Simulation summary

trigonal elemental silicon (P-31m) by r²SCAN -> mean specific surface energy of the Wulff polyhedron 0.88 J/m^2, Wulff area fraction of the main facet family 57 %, equilibrium morphology flatness 2.71, equilibrium crystal shape (ECS) elongation 1, Wadell sphericity of the Wulff polyhedron 0.78, energy of formation for a particle 5 nanometres in size 0.273 eV/atom [measured: Si (Fd-3m): surface energy 1.23 J/m² ({111} implied)]
Nb3Ag (C2/m), (001) surface by the study of adsorption in HSE06+D4 (starting from r²SCAN's structures) (remark: on one of two sides that nearly tie) -> HSE06+D4 adsorption energy of oxygen 2.08 eV
CaNi4Zn8 (I4/mmm) by r²SCAN -> bulk modulus 114 GPa
monoclinic BaLu$_2$Hf$_4$S$_{12}$ (C2/m) by a fit to the RPA's screening (on r²SCAN's bands) -> range-separation parameter of the model dielectric function 1.26 Å⁻¹
monoclinic Al$_2$Mo$_2$O$_8$(AsO$_4$) (C2/c) by PBE0 -> calculated direct gap E$_g$^dir 1.47 eV, crystallographic density D$_x$ 3.24 g/cm³, E$_{hull}$ (compound itself excluded from the hull) 129 meV atom⁻¹
tetragonal LaSc$_2$GaN$_4$ (I-42m) by r²SCAN -> formation energy -1.33 eV/atom
orthorhombic WIr(010) surface (Pnma) by r²SCAN -> specific surface energy 2.73 J/m^2
TaNb4S4 (Pm) by r²SCAN -> crystallographic density D$_x$ 7.85 g/cm³, E$_{hull}$ (compound itself excluded from the hull) 94 meV atom⁻¹, cohesive energy E$_c$ 5.99 eV/atom, D(E$_F$) 0.59 per eV per atom
monoclinic Ba$_2$Ti$_9$Sb$_9$ (Cm) by r²SCAN+rVV10 -> formation energy -0.70 eV/atom
InAlF4 (P4/mbm) by HSE -> mean atomic volume 14.2 Å³ per atom
Ti2TaSn2C2 (R-3m) by r²SCAN -> crystallographic density D$_x$ 8.47 g/cm³, cohesive energy E$_c$ 6.21 eV/atom, D(E$_F$) 0.325 per eV per atom
skutterudite Co$_2$Ge$_3$S$_3$ by r²SCAN -> calculated electronic band gap 0.75 eV
alpha-quartz germanium oxide (P3$_2$21) by r²SCAN, at 300 K with vibrations -> equilibrium volume at room temperature (r2SCAN + phonons) 13.75 Å³ per atom [measured: volume 13.54 Å³/atom (298 K, diffraction)]
Cu8Cd3AlSn3MoSe12S4 (Pm) by r²SCAN -> net magnetization 0.09 Bohr magnetons per atom
orthorhombic KGd$_3$O$_2$NBr$_3$ (Fmmm) by an estimate of Ce³⁺'s light (PBEsol ΔSCF and a learned potential's force constants, scaled to measurement) -> estimated Ce³⁺ 5d–4f photoluminescence (PL) energy 2.11 eV
trigonal GeSi$_4$H$_2$(11-20) surface (P3m1) by r²SCAN+D4 -> specific surface energy 1.34 J/m^2